Computed values

* perovskite NNbO₂Sr: vdW-DF theoretical smallest valence-to-conduction band gap at the same k-point 0.285 eV [observed: band gap 1.8 eV (perovskite, powder, UV-vis diffuse reflectance spectroscopy)]
* trigonal MnS₂Zn (space group P3m1), ↑↓↑↓ spin stacking of (101̄1) planes: LDA net magnetization 0.00 Bohr magnetons per atom